At the r2SCAN level, AgCuS (space group Pnma, #62) shows a calculated electronic band gap of 0.65 eV. Measurements on AgCuS (room-temperature orthorhombic (beta), Cmc21) find a band gap of 1.25 eV (powder, 300 K, diffuse reflectance).
According to HSE06, TlAl2PS6 (space group I4/mcm) has a calculated electronic band gap of 2.80 eV.
At the HSE06 level, Li₂VI₄ (space group Cmmm, #65) shows a calculated electronic band gap of 3.82 eV.
According to rev-vdW-DF2, LiTl₃Cl₆ (space group Fm3̄m, #225) has a calculated electronic band gap of 1.52 eV.
According to HSE06, Mg2BeN2 (space group Ibam) has a calculated electronic band gap of 4.52 eV.
According to HSE06, KSbS₂ (space group R3̄m, #166) has a calculated electronic band gap of 1.55 eV. Experiment gives KSbS2 (C2/c) a band gap of 1.67 eV (polycrystal, 300 K, database entry flagged as not calculated).
According to DD-r²SCANH with spin-orbit coupling, YPaO₄ (space group R3̄m, #166) has a calculated electronic band gap of 5.41 eV.
At the r2SCAN level, BaMn2Cu2Sb3 (space group P4mm) shows a calculated electronic band gap of 0.00 eV.
At the HSE06 level, NpF₄ (space group I422, #97) shows a calculated electronic band gap of 3.73 eV.
At the r2SCAN level, CaMg₂ (space group Fd3̄m, #227) shows a calculated electronic band gap of 0.00 eV.
At the HSE06 with spin-orbit coupling level, half-Heusler LiZnN shows a calculated electronic band gap of 1.90 eV. When it is measured, the band gap is 1.98 eV (photoacoustic spectroscopy).
At the r²SCAN+U level, KV2F6 (space group P4/mmm) shows a calculated electronic band gap of 0.22 eV.
According to PBE, TaIrSn (space group F4̄3m, #216) has a calculated electronic band gap of 0.95 eV. Measurements on it find an optical gap of 2.4 eV (diffuse reflectance).
According to HSE06, Rb3SiS3 (space group C2/m) has a calculated electronic band gap of 3.72 eV.
At the PBEsol level, CuNi₂(CN)₃ (space group Cmc2₁, #36) shows a calculated electronic band gap of 0.00 eV.
According to r2SCAN, CeIrSi (space group P2₁3, #198) has a calculated electronic band gap of 0.00 eV.